lutetium monosulfide [F-43m] was studied in r2SCAN+D3(BJ), where its cell volume per atom equals 25.7 Å³/atom. When LuS (Fm-3m) is measured, the volume is 19.21 Å³/atom (diffraction).
Within rev-vdW-DF2, SbTe [P-3m1] is found to have a cell volume per atom of 32.3 Å³/atom.
Ta<sub>2</sub>W<sub>2</sub>Mo [Fmm2] (uniaxially strained by -1.6% along [001]) was studied in PBEsol, where its cell volume per atom equals 16.2 Å³/atom.
enargite Cu<sub>3</sub>AsS<sub>4</sub> (biaxially strained by +0.5% in the (001) plane) was studied in PBE, where its cell volume per atom equals 18.8 Å³/atom. Measurements on unstrained Cu3AsS4 (Pmn21) find a volume of 18.27 Å³/atom (diffraction).
HfNiSi [F-43m] (P = 16 GPa) was studied in PET-OMat-S+D3(BJ) (machine-learned potential), where its cell volume per atom equals 14.4 Å³/atom.
LuTbFe<sub>4</sub> [F-43m] was studied in SevenNet-0 (machine-learned potential), where its cell volume per atom equals 15.7 Å³/atom.
Within PBE+D3(BJ), WMoSe<sub>2</sub>Te<sub>2</sub> [P2<sub>1</sub>/m] (uniaxially strained by +2.25% along [100]) is found to have a cell volume per atom of 22.7 Å³/atom.
InGaAl2O6 [R3, rhombohedral] (+1.5% uniaxial strain along [11-20]) was studied in PBE, where its cell volume per atom equals 10.1 Å³/atom.
HfTi<sub>3</sub>S<sub>8</sub> [P4/mmm] (P = 5 GPa) was studied in PBEsol, where its cell volume per atom equals 17.1 Å³/atom.
wurtzite AlP [P63mc] was studied in PBE, where its cell volume per atom equals 20.9 Å³/atom.
Ga<sub>2</sub>AlAs<sub>2</sub>Sb [Imm2] was studied in PET-MAD-S 1.6 (machine-learned potential), where its cell volume per atom equals 24.9 Å³/atom.
Within SCAN, CuPt-ordered InGaAs2 [R3m] is found to have a cell volume per atom of 25.5 Å³/atom.